Benchmark for TaSn2 (Fddd)

Volume
- calculated, DFT (PBE): 22.74 Å³/atom
- calculated, DFT (PBEsol): 21.85 Å³/atom
- calculated, DFT-LDA: 21.34 Å³/atom
- calculated, DFT (r2SCAN): 22.36 Å³/atom
- calculated, PET-MAD-S 1.6 (machine-learned potential): 22.36 Å³/atom
- calculated, PET-OMAD-S (machine-learned potential): 21.82 Å³/atom
- calculated, hybrid DFT (HSE06): 22.18 Å³/atom
- calculated, r²SCAN+D3(BJ)-ATM: 22.1 Å³/atom
- calculated, SevenNet-0 (machine-learned potential): 22.54 Å³/atom
- calculated, OFR2: 21.98 Å³/atom
- experiment: 22.04 Å³/atom (diffraction)